Calculated properties

CsAgCl2 in Fddd by GGA-PBE -> volume 34.6 Å³/atom; vs measured: CsAgCl2 (Cmcm): volume 29.84 Å³/atom (diffraction)
UTaTe$_{8}$ (uranium tantalum telluride) in P4/mcc by r2SCAN meta-GGA (remark: the magnetic order is undecided) -> net magnetic moment 0.00 μB/atom
Ag$_{3}$MnV$_{2}$O$_{8}$ (silver manganese vanadium oxide) in C2/m by r2SCAN+U -> formation energy -1.64 eV/atom
Sr2ZnTeO6 in I4/m by r2SCAN meta-GGA -> net magnetic moment 0.00 μB/atom
YRh3Tl2 in C2/m by r2SCAN meta-GGA -> energy above competing phases 19 meV/atom
KAg3Mn(CN)6 in P312 by r2SCAN meta-GGA -> volume 19.1 Å³/atom; vs measured: volume 19.88 Å³/atom (293 K, diffraction)
TiTcS2Br2 in P-1 by r2SCAN+rVV10 -> formation energy -1.12 eV/atom
CrNaGe$_{2}$O$_{6}$ in C2/c by r2SCAN meta-GGA -> volume 11.4 Å³/atom; vs measured: volume 11.41 Å³/atom (295 K, diffraction)
KLiBeCl4 in Ama2 by GGA-PBE -> formation energy -1.77 eV/atom
SrPtH$_{2}$ (strontium platinum hydride) in R$\bar{3}$m by HSE06 hybrid DFT -> net magnetic moment 0.00 μB/atom
CsFe3Sb5 in P6/mmm by the learned potential PET-OMATPES, at its own relaxed structure and not DFT's -> volume, as a learned potential alone relaxes it 27.32 Å³ per atom, formation energy, as a learned potential alone relaxes it -0.094 eV per atom, energy above rivals, as a learned potential alone relaxes it 61 meV per atom
intermetallic Sc$_{2}$CuGa$_{3}$ in P3m1 by r2SCAN meta-GGA -> formation energy -0.63 eV/atom